Formula  Space group  Method  Mean atomic volume [Å^3/atom]  expt.
In2Ga2As3Sb  Cm, monoclinic  SevenNet-l3i5 (machine-learned potential)  28.3  -
ScBN2  C2/m  SevenNet-0 (machine-learned potential)  9.4  -
MnBi2S2Te2  R3m, rhombohedral  rev-vdW-DF2  27.2  -
VMoS4  P-1, triclinic  r2SCAN+rVV10  17.5  -
MgCd4HgS6  Cm  r2SCAN  25.1  -
W2Se3Te  P21/m, monoclinic  PBE+D3(BJ)  21.0  -
Ge2BiSbTe5  Cm, monoclinic  PET-OMat-S (machine-learned potential)  33.3  -
CoFe  P21/m, monoclinic  PBE  11.5  CoFe (Pm-3m): volume 11.66 Å³/atom (diffraction)
AlGaP2  Pmmn, orthorhombic  PET-OMAD-S (machine-learned potential)  16.2  -
Ga2Al2N3P  P3m1, trigonal  PBE  13.2  -
Fe2CoNi  Pmmm, orthorhombic  PBE  11.3  -
ThCr2Si2-type BaRh2As2  -  MACE-MPA-0 (machine-learned potential)  22.3  -
In3GaPAs3  Pmm2, orthorhombic  optB88-vdW  27.7  -
Pb6SeSTe4  Cmmm  GFN1-xTB (tight binding)  28.2  -
sulvanite copper niobium selenide  P-43m, cubic  r2SCAN+D3(BJ)-ATM  22.2  -
Ti2VCN2  Immm, orthorhombic  PET-OMat-S (machine-learned potential)  9.5  -
Rb2Pd3Se4  Fddd  PBEsol  26.4  -
Be4Se3S  P-43m, cubic  LAK  16.8  -
NbTa3Se8  C2/m, monoclinic  PET-OMat-S (machine-learned potential)  22.8  -
LaNi2Si  R-3m, rhombohedral  PET-MAD-S 1.6 (machine-learned potential)  17.2  volume 17.63 Å³/atom (293 K, diffraction)
θ-TaN  P-6m2  RPBE  11.0  volume 10.78 Å³/atom (diffraction)
Cd2SnSiO6  R3, rhombohedral  MACE-MPA-0 (machine-learned potential)  11.8  -
YAlSc2In2N6  C2, monoclinic  PBE  12.1  -
orthorhombic tungsten monophosphide  -  LDA  14.1  volume 14.39 Å³/atom (diffraction)